Relaxed structures from a DFT study of interstitial Ta in BeO (P63mc)

They can include metastable forms and reference structures, such as a clean host or a free molecule. Learned potentials proposed many of the starting structures, and made any amorphous part.

A periodic cell (Be52O52Ta, charge -3, net moment 2 μB), relaxed in HSE06 with forces of up to 0.43 eV/Å left:
105
Lattice="6.7271 6.991 0 -2.6908 9.3213 0 4.0363 2.3303 8.741" pbc="T T T"
Be 0.026 5.814 0.106
Be 4.361 8.752 0.067
Be 0.214 4.077 1.496
Be 5.951 9.433 1.492
O 5.339 6.137 1.645
O 2.74 6.301 1.65
O 1.389 13.188 1.648
O -1.319 8.515 1.653
O 1.356 8.591 1.657
O -0.047 10.893 1.658
O 2.655 10.884 1.666
O 4.053 13.238 1.665
O 0.071 6.274 1.767
O 4.037 8.529 1.766
O 1.619 4.107 1.902
O 6.675 8.208 1.851
O 5.347 10.906 2.079
Be 2.723 3.108 2.215
Be 4.014 5.41 2.158
Be 0.022 7.813 2.17
Be 2.685 7.813 2.178
Be -1.348 10.055 2.221
Be 1.314 10.128 2.165
Be 2.722 12.435 2.16
Be 4.049 14.77 2.155
Be 1.477 5.592 2.305
Be 5.322 7.597 2.279
Be 3.959 10.128 2.27
Be 5.368 12.505 2.258
O 2.709 3.065 3.836
O 4.014 5.438 3.823
O -0.011 7.822 3.829
O 2.665 7.796 3.844
O 1.339 10.123 3.82
O 2.712 12.434 3.807
O 4.038 14.778 3.804
O 1.345 5.517 3.914
O 5.338 7.762 3.867
O 8.091 7.759 3.865
O 3.976 10.114 3.901
O 5.367 12.51 3.897
O 6.719 10.109 3.982
Be 4.03 3.839 4.296
Be 1.317 3.864 4.321
Be 5.402 6.235 4.316
Be 1.319 8.585 4.348
Be 6.735 8.597 4.347
Be 2.674 6.263 4.383
Be 4.027 8.577 4.367
Be -0.006 10.863 4.372
Be 2.672 10.893 4.402
Be 5.406 10.888 4.377
Be 4.022 13.236 4.388
Be 6.702 13.271 4.374
Be 5.371 15.558 4.377
O 4.015 3.81 5.867
O 5.439 6.275 5.877
O 2.678 6.267 6.003
O 9.404 8.517 5.992
O 1.303 8.59 5.956
O 4.072 8.6 5.96
O 6.755 8.565 5.997
O 2.665 10.892 6.03
O 5.369 10.937 6.035
O 8.088 10.875 5.952
O 3.988 13.24 6.025
O 6.67 13.274 5.973
O 5.356 15.548 6.012
Be 4.091 5.41 6.226
Be 7.973 12.404 6.448
Be 2.659 3.084 6.473
Be 5.411 7.826 6.479
Be 2.7 7.907 6.462
Be 6.706 14.795 6.538
Be 8.054 7.78 6.551
Be 1.33 10.116 6.579
Be 4.046 10.143 6.616
Be 6.729 10.132 6.575
Be 2.652 12.446 6.572
Be 5.351 12.469 6.585
Be 4.005 14.787 6.564
O 4.357 5.253 7.661
O 2.697 8.196 7.964
O 7.708 12.278 7.955
O 5.474 7.816 8.074
O 9.392 9.996 8.069
O 6.728 5.475 8.212
O 8.061 7.767 8.197
O 6.663 10.073 8.181
O 4.051 10.253 8.192
O 2.647 12.43 8.213
O 5.305 12.514 8.218
O 6.695 14.811 8.162
O 8.027 17.136 8.213
Be 3.917 3.988 8.532
Be 5.239 6.259 8.512
Be 9.395 8.541 8.706
Be 6.725 8.602 8.69
Be 2.705 10.886 8.722
Be 5.386 10.907 8.694
Be 3.963 13.239 8.736
Be 6.728 13.238 8.707
Ta 9.512 13.175 8.704
Be 5.357 15.55 8.728
Be 8.093 15.527 8.715

A periodic cell (Be52O52Ta, net moment 1 μB), relaxed in HSE06 with forces of up to 0.19 eV/Å left:
105
Lattice="6.7271 6.991 0 -2.6908 9.3213 0 4.0363 2.3303 8.741" pbc="T T T"
Be -0.029 4.633 1.224
O 4.02 3.903 1.649
O 5.369 6.237 1.644
O -1.338 8.516 1.642
O 1.343 8.548 1.648
O 6.739 8.513 1.645
O 4.031 8.573 1.648
O -0.024 10.89 1.639
O 2.676 10.891 1.639
O 4.002 13.238 1.648
O 0.016 6.162 1.749
O 2.706 6.237 1.659
O 1.317 3.939 1.774
O 5.395 10.928 1.896
Be 2.689 3.108 2.178
Be 4.044 5.451 2.18
Be 0.003 7.777 2.18
Be 2.692 7.793 2.185
Be 5.369 7.772 2.168
Be -1.333 10.07 2.175
Be 1.328 10.111 2.168
Be 4.006 10.113 2.212
Be 2.665 12.44 2.172
Be 4.024 14.786 2.176
Be 1.464 5.513 2.325
Be 6.697 9.959 2.299
Be 5.242 12.506 2.324
O 2.677 3.098 3.809
O 4.03 5.441 3.824
O -0.013 7.776 3.814
O 2.684 7.772 3.83
O 5.381 7.782 3.8
O 8.072 7.759 3.815
O 1.333 10.113 3.808
O 4.012 10.104 3.845
O 2.689 12.427 3.81
O 4.033 14.765 3.811
O 1.353 5.458 3.901
O 6.722 10.076 3.882
O 5.346 12.465 3.904
Be 4.025 3.857 4.318
Be 5.392 6.231 4.322
Be 1.322 8.564 4.335
Be 4.036 8.555 4.349
Be 1.346 3.869 4.374
Be 2.704 6.229 4.404
Be 6.734 8.526 4.376
Be -0.01 10.875 4.359
Be 2.674 10.876 4.371
Be 5.36 10.878 4.393
Be 3.996 13.23 4.403
Be 6.703 13.239 4.387
Be 5.374 15.54 4.365
O 4.023 3.809 5.917
O 5.418 6.233 5.926
O 1.286 8.577 5.943
O 2.68 6.192 6.032
O 4.056 8.562 5.963
O 6.747 8.55 5.98
O 9.401 8.554 6
O 2.685 10.859 6.011
O 5.376 10.887 6.025
O 8.053 10.854 5.99
O 3.996 13.218 6.029
O 6.675 13.234 5.998
O 5.373 15.547 6.007
Be 4.151 5.337 6.401
Be 2.677 3.118 6.529
Be 5.405 7.777 6.484
Be 8.072 7.776 6.545
Be 2.655 7.896 6.483
Be 1.32 10.119 6.546
Be 6.713 10.084 6.55
Be 7.952 12.382 6.498
Be 6.714 14.779 6.543
Be 4.04 10.098 6.559
Be 2.675 12.4 6.556
Be 5.339 12.441 6.562
Be 4.038 14.776 6.561
O 4.439 5.109 7.915
O 2.57 8.246 8.014
O 5.526 7.828 8.079
O 7.717 12.279 8.108
O 6.784 5.47 8.209
O 8.098 7.794 8.2
O 4.086 10.098 8.202
O 6.707 10.063 8.201
O 9.393 10.164 8.192
O 2.724 12.318 8.204
O 5.295 12.444 8.205
O 6.72 14.777 8.2
O 7.999 17.198 8.198
Ta 2.788 6.215 8.333
Be 5.31 6.267 8.579
Be 4.043 8.444 8.584
Be 4.111 3.793 8.713
Be 6.756 8.552 8.71
Be 9.392 8.608 8.728
Be 2.716 10.817 8.72
Be 7.991 10.846 8.739
Be 5.371 10.877 8.722
Be 3.993 13.222 8.717
Be 6.605 13.213 8.731
Be 5.38 15.562 8.728
Be 7.997 15.668 8.722

A periodic cell (Be52O52Ta, charge +5), relaxed in DD-RSH-CAM with forces of up to 0.27 eV/Å left:
105
Lattice="6.7271 6.991 0 -2.6908 9.3213 0 4.0363 2.3303 8.741" pbc="T T T"
Be 1.354 3.908 0.024
Be -0.001 6.207 0.02
Be 2.67 6.235 0.02
Be 1.353 8.558 0.023
Be 3.957 8.609 0.049
Be 2.689 10.882 0.026
Be 5.37 10.89 0.018
Be 1.343 13.203 0.024
Be 0.077 10.92 0.061
Be 4.029 13.12 0.055
Ta 6.712 7.005 0.785
O 1.341 3.886 1.672
O 4.032 3.903 1.691
O -0.006 6.234 1.66
O 2.697 6.225 1.662
O 1.328 8.551 1.674
O 4.027 8.566 1.684
O 0.007 10.886 1.718
O 2.685 10.884 1.695
O 5.391 10.879 1.663
O 4.025 13.2 1.698
O 5.389 6.232 1.846
O 6.73 8.53 1.847
O -1.378 8.568 1.849
Be 2.684 3.147 2.207
Be 3.949 5.42 2.24
Be 1.34 5.455 2.193
Be 0.071 7.721 2.245
Be 2.66 7.768 2.205
Be 1.372 10.087 2.208
Be 4.041 10.139 2.207
Be 6.729 10.201 2.239
Be 2.668 12.416 2.202
Be 5.412 12.418 2.211
Be 5.18 7.898 2.467
Be -1.168 10.209 2.479
Be 4.038 14.54 2.47
O 1.34 5.455 3.837
O 2.686 7.779 3.84
O 5.389 12.434 3.85
O 2.698 3.119 3.912
O 4.029 5.449 3.878
O 0 7.764 3.865
O 1.345 10.11 3.914
O 4.04 10.104 3.865
O 6.729 10.118 3.855
O 2.689 12.433 3.916
O 5.355 7.792 3.959
O 8.098 7.792 3.99
O 4.037 14.736 3.965
Be 4.035 3.924 4.284
Be 2.718 10.863 4.259
Be 1.309 3.936 4.359
Be 2.657 6.238 4.371
Be 5.375 6.225 4.44
Be 1.342 8.501 4.364
Be 3.987 8.553 4.433
Be 6.7 8.601 4.439
Be 0.017 10.898 4.385
Be 5.399 10.897 4.378
Be 4.091 13.181 4.424
Be 6.732 13.202 4.399
Be 5.407 15.502 4.446
O 5.405 6.245 6.049
O 2.658 6.263 6.015
O 1.326 8.527 6.016
O 4.021 8.525 6.043
O 6.686 8.577 6.048
O 5.425 10.889 6.019
O 8.057 10.912 6.012
O 4.064 13.197 6.043
O 4.043 3.927 6.131
O 9.409 8.554 6.129
O 2.717 10.864 6.134
O 6.723 13.212 6.053
O 5.364 15.496 6.053
Be 2.624 3.178 6.293
Be 1.353 10.022 6.282
Be 2.753 12.462 6.262
Be 4.02 5.697 6.498
Be 7.842 7.645 6.509
Be 4.247 9.995 6.497
Be 2.663 7.783 6.585
Be 5.368 7.783 6.6
Be 6.741 10.128 6.585
Be 5.417 12.428 6.59
Be 8.055 12.468 6.574
Be 4.032 14.738 6.599
Be 6.714 14.733 6.591
Be 4.05 4.062 7.745
Be 9.274 8.471 7.736
Be 2.837 10.803 7.747
O 4.031 5.519 8.127
O 8.014 7.739 8.128
O 4.1 10.078 8.13
O 9.469 10.082 8.147
O 6.718 5.422 8.246
O 2.669 7.793 8.232
O 5.379 7.778 8.233
O 6.748 10.118 8.232
O 2.644 12.408 8.166
O 5.372 12.436 8.246
O 8.074 12.434 8.233
O 6.728 14.774 8.245
O 8.068 17.153 8.154

A periodic cell (Be52O52Ta, charge +4, net moment 1 μB), relaxed in DD-RSH-CAM with forces of up to 0.16 eV/Å left:
105
Lattice="6.7271 6.991 0 -2.6908 9.3213 0 4.0363 2.3303 8.741" pbc="T T T"
O 4.072 8.229 1.546
O 2.446 11.061 1.548
O 1.403 3.892 1.636
O 4.031 3.943 1.628
O 2.678 6.17 1.621
O 5.435 6.157 1.626
O 0.054 6.282 1.637
O -1.322 8.558 1.632
O 1.407 8.6 1.624
O 6.699 8.564 1.633
O -0.063 10.903 1.62
O 5.65 11.026 1.601
O 4.07 13.173 1.631
Ta 4.01 10.078 1.742
Be 2.63 7.624 2.078
Be 1.183 10.143 2.082
Be 2.714 3.143 2.161
Be 1.356 5.425 2.161
Be 4.047 5.451 2.157
Be 5.507 7.623 2.184
Be 0.001 7.796 2.156
Be -1.36 10.101 2.159
Be 6.883 10.096 2.197
Be 2.651 12.609 2.183
Be 5.475 12.557 2.194
Be 4.08 14.747 2.161
Be 2.697 9.326 3.57
O 2.715 3.115 3.821
O 1.361 5.454 3.838
O 4.041 5.475 3.817
O 5.439 7.741 3.813
O -0.015 7.765 3.819
O 2.709 7.84 3.815
O 8.1 7.777 3.81
O 1.42 10.085 3.813
O 4.007 10.07 3.848
O 6.749 10.102 3.823
O 5.399 12.43 3.821
O 2.699 12.49 3.813
O 4.059 14.758 3.808
Be 1.373 3.886 4.348
Be 4.029 3.938 4.361
Be 2.71 6.161 4.369
Be 5.423 6.178 4.367
Be 6.776 8.541 4.369
Be -0.062 10.929 4.382
Be 5.484 10.927 4.398
Be 4.067 13.247 4.37
Be 6.726 13.206 4.353
Be 5.359 15.549 4.358
Be 4.23 8.392 4.507
Be 1.163 8.464 4.497
Be 2.638 11.12 4.512
O 4.056 3.903 5.988
O 2.697 6.229 6.005
O 5.403 6.221 5.995
O 4.069 8.539 6.03
O 6.745 8.548 5.994
O 1.348 8.553 6.023
O 9.441 8.552 5.983
O 2.7 10.91 6.034
O 5.394 10.883 5.988
O 8.09 10.892 6.014
O 4.048 13.22 5.997
O 6.744 13.215 6.019
O 5.394 15.55 5.99
Be 8.084 12.438 6.341
Be 2.738 3.107 6.507
Be 4.082 5.439 6.522
Be 2.707 7.786 6.55
Be 8.088 7.775 6.534
Be 6.727 10.084 6.507
Be 5.366 12.436 6.511
Be 4.057 14.774 6.534
Be 6.709 14.792 6.543
Be 5.43 7.75 6.571
Be 1.348 10.121 6.569
Be 4.059 10.117 6.554
Be 2.706 12.477 6.571
O 9.46 10.077 8.143
O 4.082 5.439 8.163
O 6.753 5.452 8.181
O 2.724 7.804 8.169
O 5.398 7.765 8.193
O 8.09 7.788 8.176
O 4.058 10.12 8.182
O 6.719 10.084 8.151
O 2.695 12.446 8.191
O 5.363 12.439 8.153
O 6.734 14.806 8.159
O 8.101 17.091 8.188
O 8.088 12.436 8.446
Be 8.097 10.703 8.528
Be 6.59 13.313 8.546
Be 2.884 6.32 8.623
Be 4.057 3.885 8.7
Be 5.432 6.22 8.716
Be 6.733 8.511 8.692
Be 9.453 8.516 8.707
Be 4.081 8.586 8.715
Be 2.707 10.892 8.717
Be 5.385 10.888 8.659
Be 4.003 13.237 8.694
Be 5.377 15.581 8.708
Be 8.098 15.56 8.705

A periodic cell (Be52O52Ta, charge +3, net moment 2 μB), relaxed in DD-RSH-CAM with forces of up to 0.21 eV/Å left:
105
Lattice="6.7271 6.991 0 -2.6908 9.3213 0 4.0363 2.3303 8.741" pbc="T T T"
O 4.047 8.19 1.488
O 2.395 11.06 1.494
O 1.415 3.891 1.636
O 4.028 3.941 1.628
O 2.675 6.159 1.616
O 5.43 6.153 1.626
O 0.058 6.293 1.637
O -1.331 8.555 1.634
O 1.385 8.587 1.617
O 6.688 8.568 1.632
O -0.078 10.9 1.618
O 5.708 11.061 1.598
O 4.067 13.164 1.632
Ta 4.065 10.111 1.741
Be 2.651 7.631 2.054
Be 1.198 10.151 2.057
Be 2.714 3.138 2.165
Be 1.36 5.429 2.165
Be 4.044 5.445 2.161
Be 5.456 7.641 2.164
Be 0.008 7.802 2.16
Be -1.369 10.101 2.159
Be 6.886 10.106 2.199
Be 2.641 12.558 2.166
Be 5.484 12.559 2.197
Be 4.07 14.744 2.161
Be 2.722 9.342 3.494
O 2.714 3.113 3.825
O 1.365 5.456 3.833
O 4.039 5.47 3.822
O -0.008 7.767 3.828
O 5.428 7.753 3.81
O 8.099 7.777 3.809
O 2.709 7.854 3.811
O 1.429 10.079 3.806
O 6.752 10.107 3.83
O 5.404 12.436 3.829
O 2.703 12.477 3.812
O 4.056 14.762 3.808
O 4.006 10.081 3.938
Be 1.373 3.899 4.367
Be 4.034 3.924 4.36
Be 2.705 6.169 4.38
Be 5.414 6.191 4.361
Be 6.773 8.545 4.361
Be -0.038 10.917 4.371
Be 5.462 10.918 4.4
Be 4.065 13.245 4.362
Be 6.741 13.202 4.372
Be 5.366 15.549 4.356
Be 1.197 8.474 4.478
Be 4.228 8.451 4.505
Be 2.698 11.09 4.51
O 4.055 3.901 5.989
O 2.698 6.229 6.016
O 5.403 6.222 5.994
O 4.073 8.539 6.042
O 6.744 8.546 5.99
O 9.44 8.548 5.98
O 1.352 8.555 6.02
O 2.699 10.912 6.047
O 5.396 10.885 5.997
O 8.091 10.893 6.022
O 4.046 13.219 5.993
O 6.747 13.214 6.028
O 5.393 15.548 5.989
Be 2.73 3.107 6.51
Be 4.078 5.44 6.518
Be 2.71 7.786 6.546
Be 8.087 7.775 6.529
Be 6.731 10.088 6.511
Be 5.371 12.438 6.515
Be 8.085 12.437 6.491
Be 4.056 14.771 6.53
Be 6.715 14.786 6.54
Be 5.426 7.752 6.568
Be 1.35 10.12 6.565
Be 4.059 10.117 6.563
Be 2.702 12.474 6.57
O 6.711 10.076 8.142
O 9.462 10.071 8.139
O 5.35 12.436 8.144
O 4.085 5.44 8.158
O 6.752 5.45 8.178
O 2.724 7.806 8.166
O 5.396 7.762 8.192
O 8.087 7.785 8.174
O 4.054 10.12 8.187
O 2.687 12.445 8.192
O 6.732 14.809 8.153
O 8.097 17.087 8.189
O 8.085 12.435 8.351
Be 2.871 6.314 8.615
Be 8.094 10.697 8.576
Be 6.584 13.311 8.586
Be 4.046 3.888 8.703
Be 5.431 6.219 8.719
Be 6.73 8.513 8.692
Be 9.45 8.517 8.708
Be 4.078 8.585 8.72
Be 2.701 10.889 8.72
Be 5.385 10.888 8.666
Be 4.001 13.231 8.694
Be 8.094 15.55 8.708
Be 5.379 15.576 8.709

A periodic cell (Be52O52Ta, charge +2, net moment 3 μB), relaxed in DD-RSH-CAM with forces of up to 0.25 eV/Å left:
105
Lattice="6.7271 6.991 0 -2.6908 9.3213 0 4.0363 2.3303 8.741" pbc="T T T"
O 3.972 8.112 1.501
O 2.315 11.075 1.495
O 5.676 11.092 1.507
O 1.376 3.852 1.623
O 3.977 3.926 1.638
O 2.626 6.129 1.639
O 5.402 6.117 1.624
O 0.032 6.272 1.639
O -1.355 8.514 1.638
O 6.726 8.484 1.587
O 1.36 8.566 1.637
O -0.105 10.856 1.634
O 4.027 13.152 1.637
Ta 3.999 10.073 1.87
Be 5.39 7.632 2.021
Be 6.795 10.087 2.014
Be 2.673 3.091 2.166
Be 1.32 5.394 2.167
Be 3.996 5.421 2.168
Be 2.607 7.618 2.165
Be 0.002 7.78 2.169
Be -1.376 10.052 2.154
Be 1.198 10.12 2.159
Be 2.59 12.515 2.162
Be 5.45 12.526 2.163
Be 4.041 14.713 2.164
Be 5.4 9.274 3.476
O 2.667 3.08 3.83
O 1.316 5.389 3.836
O 4.019 5.426 3.831
O -0.006 7.749 3.826
O 2.654 7.718 3.835
O 8.086 7.72 3.83
O 5.378 7.794 3.849
O 1.35 10.085 3.81
O 2.678 12.399 3.812
O 5.377 12.436 3.833
O 4.019 14.742 3.819
O 6.671 10.026 3.858
O 4.102 10.028 4.013
Be 1.365 3.871 4.384
Be 4.014 3.862 4.358
Be 5.368 6.144 4.373
Be 2.657 6.155 4.377
Be 1.31 8.528 4.359
Be 0.006 10.851 4.364
Be 2.63 10.885 4.41
Be 4.009 13.205 4.358
Be 6.735 13.206 4.376
Be 5.38 15.487 4.362
Be 3.878 8.419 4.52
Be 6.878 8.411 4.502
Be 5.377 11.025 4.514
O 4.02 3.857 5.99
O 2.658 6.18 6.033
O 5.366 6.191 5.994
O 1.332 8.531 5.992
O 6.725 8.503 6.042
O 9.405 8.512 5.999
O 2.671 10.856 6.016
O 8.05 10.851 6.026
O 4.015 13.188 5.992
O 6.717 13.187 6.031
O 5.364 15.513 5.998
O 4.007 8.498 6.062
O 5.372 10.878 6.056
Be 2.691 3.066 6.52
Be 4.029 5.401 6.522
Be 1.33 10.073 6.547
Be 2.675 12.411 6.538
Be 4.026 14.735 6.537
Be 6.711 14.762 6.523
Be 2.645 7.746 6.561
Be 5.362 7.719 6.575
Be 8.081 7.727 6.572
Be 4.008 10.084 6.575
Be 6.705 10.068 6.557
Be 5.346 12.436 6.558
Be 8.046 12.405 6.55
O 6.701 14.784 8.15
O 4.046 5.403 8.155
O 6.717 5.415 8.181
O 5.357 7.732 8.195
O 8.053 7.75 8.195
O 2.674 7.78 8.163
O 6.675 10.047 8.16
O 9.418 10.043 8.151
O 4.021 10.088 8.197
O 2.668 12.399 8.169
O 5.32 12.413 8.163
O 8.065 17.059 8.185
O 8.039 12.406 8.33
Be 8.044 10.698 8.633
Be 6.561 13.281 8.638
Be 9.516 13.261 8.638
Be 4.027 3.842 8.667
Be 5.393 6.188 8.705
Be 6.692 8.495 8.727
Be 9.417 8.481 8.705
Be 4.032 8.55 8.725
Be 2.673 10.853 8.722
Be 5.358 10.865 8.711
Be 3.98 13.188 8.717
Be 5.349 15.536 8.724
Be 8.055 15.519 8.711

A periodic cell (Be52O52Ta, charge +2, net moment 1 μB), relaxed in DD-RSH-CAM:
105
Lattice="6.7271 6.991 0 -2.6908 9.3213 0 4.0363 2.3303 8.741" pbc="T T T"
O 3.989 8.118 1.446
O 5.702 11.078 1.445
O 1.384 3.846 1.635
O 3.997 3.907 1.647
O 2.632 6.13 1.638
O 5.405 6.12 1.634
O 0.032 6.268 1.639
O -1.358 8.518 1.64
O 6.7 8.505 1.575
O 1.36 8.556 1.641
O -0.088 10.851 1.641
O 2.386 11.024 1.63
O 4.037 13.145 1.641
Ta 4.086 10.037 1.758
Be 5.387 7.635 2.074
Be 6.803 10.088 2.075
Be 2.684 3.085 2.173
Be 1.325 5.393 2.169
Be 4.003 5.414 2.168
Be 2.608 7.625 2.162
Be 0 7.779 2.171
Be -1.381 10.059 2.152
Be 1.213 10.103 2.202
Be 2.611 12.5 2.206
Be 5.452 12.523 2.162
Be 4.043 14.711 2.168
Be 5.314 9.327 3.444
O 2.662 3.081 3.833
O 1.312 5.393 3.836
O 4.015 5.428 3.829
O 2.647 7.723 3.825
O 8.063 7.73 3.824
O -0.016 7.752 3.827
O 5.358 7.807 3.838
O 1.324 10.08 3.835
O 2.673 12.415 3.837
O 5.373 12.439 3.825
O 4.014 14.746 3.822
O 6.653 10.039 3.852
O 4.037 10.066 4.002
Be 1.359 3.874 4.384
Be 4.013 3.864 4.362
Be 5.362 6.149 4.372
Be 2.657 6.163 4.369
Be 1.298 8.53 4.364
Be -0.011 10.849 4.37
Be 2.627 10.882 4.409
Be 4.005 13.21 4.368
Be 6.727 13.208 4.373
Be 5.371 15.496 4.365
Be 3.861 8.443 4.506
Be 6.834 8.433 4.474
Be 5.345 11.031 4.507
O 4.019 3.857 5.988
O 2.663 6.184 6.024
O 5.369 6.193 5.989
O 1.325 8.526 5.997
O 6.715 8.504 6.03
O 9.396 8.51 6
O 2.659 10.858 6.027
O 8.047 10.851 6.02
O 4.021 13.19 6.004
O 6.719 13.185 6.032
O 5.365 15.512 6.006
O 4.005 8.508 6.052
O 5.362 10.883 6.054
Be 2.693 3.062 6.51
Be 4.037 5.399 6.508
Be 2.645 7.755 6.547
Be 1.322 10.073 6.549
Be 6.694 10.064 6.539
Be 2.675 12.41 6.54
Be 8.053 12.403 6.536
Be 4.028 14.737 6.543
Be 6.71 14.753 6.535
Be 5.359 7.722 6.566
Be 8.072 7.729 6.568
Be 3.999 10.091 6.574
Be 5.355 12.438 6.569
O 4.066 5.399 8.133
O 2.68 7.794 8.147
O 6.664 10.037 8.143
O 9.43 10.03 8.133
O 6.724 5.414 8.19
O 5.355 7.729 8.194
O 8.053 7.746 8.199
O 4.022 10.091 8.199
O 2.677 12.399 8.176
O 5.34 12.415 8.19
O 6.705 14.763 8.18
O 8.064 17.054 8.191
O 8.079 12.386 8.3
Be 2.83 6.289 8.581
Be 8.044 10.66 8.581
Be 4.034 3.841 8.66
Be 5.4 6.182 8.711
Be 6.689 8.489 8.723
Be 9.421 8.48 8.711
Be 4.036 8.555 8.723
Be 2.673 10.852 8.725
Be 5.357 10.86 8.72
Be 3.987 13.187 8.728
Be 6.572 13.271 8.688
Be 5.355 15.532 8.734
Be 8.059 15.518 8.719

A periodic cell (Be52O52Ta, charge +1, net moment 2 μB), relaxed in DD-RSH-CAM:
105
Lattice="6.7271 6.991 0 -2.6908 9.3213 0 4.0363 2.3303 8.741" pbc="T T T"
Be 0.028 4.693 1.267
O 4.02 3.901 1.648
O 5.373 6.234 1.645
O -1.339 8.524 1.639
O 6.733 8.533 1.637
O 4.028 8.573 1.645
O -0.021 10.894 1.637
O 2.681 10.888 1.634
O 4.015 13.229 1.638
O 2.707 6.234 1.666
O 1.339 8.544 1.651
O 1.308 3.943 1.774
O 0.021 6.163 1.796
O 5.428 10.92 1.852
Be 2.698 3.107 2.186
Be 4.046 5.451 2.185
Be -0.001 7.785 2.191
Be 2.689 7.79 2.188
Be 5.368 7.77 2.168
Be -1.331 10.076 2.174
Be 1.328 10.109 2.167
Be 3.996 10.104 2.217
Be 2.666 12.439 2.17
Be 4.027 14.786 2.175
Be 6.733 9.961 2.331
Be 5.252 12.523 2.343
Be 1.484 5.53 2.362
O 2.68 3.102 3.814
O 4.027 5.446 3.844
O -0.015 7.78 3.82
O 2.684 7.773 3.846
O 5.383 7.781 3.803
O 8.071 7.765 3.812
O 1.335 10.115 3.802
O 4.017 10.106 3.836
O 2.687 12.43 3.81
O 4.032 14.764 3.813
O 1.368 5.463 3.93
O 6.725 10.079 3.889
O 5.344 12.456 3.905
Be 4.028 3.859 4.325
Be 5.394 6.228 4.323
Be 1.313 8.573 4.328
Be 4.043 8.559 4.339
Be 1.353 3.867 4.385
Be 2.71 6.235 4.416
Be 6.738 8.524 4.373
Be -0.009 10.876 4.353
Be 2.674 10.878 4.359
Be 5.36 10.878 4.396
Be 3.994 13.229 4.397
Be 6.7 13.243 4.39
Be 5.372 15.545 4.358
O 4.03 3.824 5.936
O 5.412 6.221 5.943
O 1.285 8.588 5.937
O 6.747 8.548 5.975
O 4.055 8.567 5.959
O 9.401 8.56 5.998
O 2.685 10.863 6.002
O 5.373 10.884 6.024
O 8.053 10.854 5.996
O 3.999 13.216 6.024
O 6.672 13.232 6.001
O 5.371 15.548 6.003
O 2.681 6.217 6.117
Be 4.163 5.335 6.408
Be 2.65 7.926 6.418
Be 2.675 3.11 6.525
Be 5.419 7.78 6.461
Be 8.073 7.776 6.538
Be 1.315 10.131 6.529
Be 4.038 10.109 6.544
Be 6.709 10.078 6.545
Be 2.685 12.395 6.542
Be 7.921 12.367 6.498
Be 4.051 14.77 6.545
Be 6.704 14.782 6.532
Be 5.333 12.438 6.559
O 4.364 5.141 7.975
O 2.558 8.172 7.982
O 5.52 7.822 8.058
O 7.717 12.266 8.1
O 6.763 5.465 8.199
O 8.093 7.786 8.195
O 4.064 10.081 8.196
O 6.695 10.055 8.197
O 9.392 10.146 8.192
O 2.717 12.335 8.194
O 5.29 12.431 8.202
O 6.715 14.77 8.193
O 8.01 17.181 8.189
Ta 2.778 6.24 8.397
Be 4.059 8.458 8.524
Be 5.359 6.272 8.553
Be 4.107 3.757 8.706
Be 6.756 8.548 8.704
Be 9.391 8.588 8.728
Be 2.709 10.83 8.721
Be 7.974 10.825 8.731
Be 5.358 10.863 8.726
Be 3.999 13.213 8.721
Be 6.593 13.196 8.725
Be 5.374 15.557 8.726
Be 7.983 15.671 8.703

A periodic cell (Be52O52Ta, net moment 3 μB), relaxed in DD-RSH-CAM:
105
Lattice="6.7271 6.991 0 -2.6908 9.3213 0 4.0363 2.3303 8.741" pbc="T T T"
Be 0.094 4.693 1.269
O 5.371 6.229 1.647
O -1.336 8.513 1.644
O 1.342 8.547 1.65
O -0.024 10.895 1.643
O 2.684 10.889 1.632
O 4.021 13.225 1.645
O 4.021 3.9 1.655
O 2.706 6.235 1.668
O 6.745 8.52 1.669
O 4.029 8.571 1.659
O 0.036 6.163 1.829
O 1.323 3.957 1.889
O 5.434 10.954 1.889
Be 2.689 3.111 2.196
Be 4.045 5.451 2.181
Be 0.006 7.777 2.188
Be 2.697 7.794 2.178
Be 5.373 7.775 2.164
Be -1.335 10.073 2.172
Be 1.332 10.112 2.161
Be 4.014 10.11 2.206
Be 2.673 12.436 2.165
Be 4.027 14.778 2.17
Be 6.726 9.972 2.332
Be 5.273 12.519 2.348
Be 1.492 5.531 2.396
O 2.685 3.091 3.826
O 4.025 5.444 3.841
O -0.015 7.786 3.822
O 2.684 7.771 3.843
O 5.38 7.782 3.805
O 8.074 7.758 3.815
O 1.339 10.113 3.801
O 4.017 10.109 3.84
O 2.691 12.427 3.807
O 4.032 14.761 3.81
O 6.718 10.079 3.904
O 5.344 12.464 3.92
O 1.372 5.477 3.96
Be 4.028 3.848 4.319
Be 5.395 6.23 4.311
Be 1.317 8.571 4.329
Be 4.036 8.562 4.337
Be 1.352 3.868 4.388
Be 2.712 6.24 4.435
Be 6.741 8.53 4.368
Be -0.007 10.867 4.353
Be 2.676 10.877 4.364
Be 5.36 10.88 4.404
Be 3.993 13.227 4.404
Be 6.698 13.25 4.399
Be 5.37 15.543 4.358
O 4.021 3.805 5.91
O 5.416 6.233 5.918
O 1.279 8.581 5.933
O 9.4 8.539 5.987
O 4.048 8.568 5.955
O 6.758 8.557 5.964
O 2.681 10.859 6.008
O 5.371 10.888 6.034
O 8.056 10.857 5.996
O 3.987 13.219 6.032
O 6.662 13.242 5.999
O 5.363 15.547 6
O 2.689 6.218 6.115
Be 4.156 5.327 6.371
Be 5.424 7.795 6.432
Be 2.64 7.907 6.443
Be 2.674 3.09 6.522
Be 8.07 7.773 6.54
Be 1.314 10.118 6.54
Be 7.925 12.38 6.509
Be 4.04 14.772 6.549
Be 6.695 14.784 6.537
Be 4.035 10.107 6.552
Be 6.72 10.09 6.56
Be 2.667 12.396 6.564
Be 5.328 12.443 6.568
O 4.425 5.102 7.877
O 5.53 7.848 8.011
O 2.536 8.176 7.981
O 7.674 12.304 8.067
O 6.755 5.476 8.204
O 8.082 7.778 8.196
O 4.067 10.073 8.199
O 6.716 10.074 8.204
O 9.388 10.067 8.157
O 2.699 12.321 8.21
O 5.268 12.439 8.206
O 6.69 14.783 8.19
O 8.004 17.166 8.193
Ta 2.834 6.175 8.448
Be 5.311 6.291 8.454
Be 4.044 8.425 8.479
Be 4.033 3.813 8.694
Be 6.756 8.564 8.693
Be 9.389 8.572 8.718
Be 2.701 10.823 8.723
Be 5.368 10.864 8.721
Be 8.054 10.9 8.713
Be 3.97 13.214 8.723
Be 6.592 13.21 8.71
Be 5.36 15.559 8.729
Be 7.986 15.647 8.698
